First-principles data

Ba2TiRuO6 [P4/mmm] | DFT-PBE | formation energy from the elements -2.4 eV/atom
Pt2SSe2Te [P3m1], isolated sheet, 3 layers | PBE+D3(BJ) | DOS near EF (about ±0.2 eV) 0.246 states/eV per atom
chromic anhydride [Ama2] | PBE+D3(BJ) | unit-cell parameter a 5.743 angstrom | cell parameter along the b axis 8.529 angstrom | cell parameter along the c axis 4.809 angstrom [expt.: a = 5.74 Å (oC16, on the paper's own axes)]
Al3Sn [I4/mmm], (100) surface, 10.6 Å film | DFT-PBEsol | calculated energy band gap 0.0 eV
tellurantimony (diantimony tritelluride), Bi_Te center (3-fold site), 1 in 21 | PET-OMAD-S (machine-learned potential) (remark: doubtful: it includes the strain energy of another functional's geometry) | substitution energy E_sub 0.3 eV
TaNbN2 [Pmm2], C_N center (next to 4 Nb and 2 Ta), 25% C | DFT-r2SCAN | DOS near EF (about ±0.4 eV) 0.327 states/eV per atom
NbMo [I41/amd], (110) face, 9.0 Å film | DFT (LDA) (remark: doubtful: the average over energy may be far from the value at the Fermi level itself, and can even change the other way) | DOS near EF (about ±0.2 eV) 0.890 states/eV per atom
YGe2NbO8 [I-4] | HSE06@PBE | calculated widest band gap in the vicinity of the Fermi level 4.916 eV | calculated gap between the highest occupied and lowest unoccupied levels 4.916 eV
YHg [Pm-3m], V_Y[0] center, 32-atom cell | DFT-r2SCAN | DOS near EF (about ±0.4 eV) 0.757 states/eV per atom
InSbSe3 [R3m], sheet, 1 layer | r2SCAN+D4 | formation energy from the elements -0.4 eV/atom
ZrTi3O8 [Cm], V_O[0] center (site 2 of 8), 36-atom cell, from the pure elements | DFT-PBE (remark: doubtful: it includes the strain energy of another functional's geometry) | E_form 5.3 eV
In2Si2O7 [C2/m] | PBEsol+D3(BJ) (remark: doubtful: it includes the strain energy of another functional's geometry) | formation energy from the elements -2.3 eV/atom
Sn3Si2GeO12 [P2] | HSE06@PBE | calculated energy band gap 4.3 eV
B1 calcium monotelluride | PET-MAD-S 1.6 (machine-learned potential) | longitudinal wave speed cL in a polycrystal 4.208 km/s | vt (polycrystal) 2.490 km/s | elastic-constant Debye temperature TD 257.1 K
tungsten sulfide selenide [C2/m], Te_Se center (site 1 of 2), 1 in 8 | DFT-HSE06 | calculated widest band gap in the vicinity of the Fermi level 1.514 eV | calculated gap between the highest occupied and lowest unoccupied levels 1.514 eV [expt.: WSeS (P3m1): optical gap 1.9 eV (film, 1 layer, 0 K, photoluminescence)]
LaYScTl9 [P3m1] | DFT-PBEsol | crystal density 11.34 g/cm3 | mean nearest-neighbor separation 3.224 angstrom | unit-cell parameter a 6.674 angstrom | cell parameter along the c axis 8.020 angstrom | mean separation ⟨d⟩ between lanthanum and its 12 closest neighbors 3.352 angstrom | mean separation ⟨d⟩ between yttrium and its 12 closest neighbors 3.320 angstrom